DFT results

When NbS2 (space group R-3m, No. 166) is calculated with GFN1-xTB (tight binding) (remark: without LO-TO splitting), the highest-frequency Γ mode without LO–TO splitting is 357 1/cm. Measurements on NbS2 (3-layer polytype, R3m) find a highest zone-centre phonon of 450 cm⁻¹ (Raman spectroscopy).
When Hg3Mg5S5Se3 (space group P3m1, No. 156) is calculated with r2SCAN, the formation energy is -1.08 eV/atom.
When YSnN2 (space group R-3m) is calculated with PBEsol, the theoretical E_gap is 0.00 eV.
When CsSrCO3F (space group P-6m2, No. 187) is calculated with SevenNet-l3i5 (machine-learned potential), the minimum optical phonon frequency ω_min at the Γ point (imaginary modes negative) is 82.23 1/cm.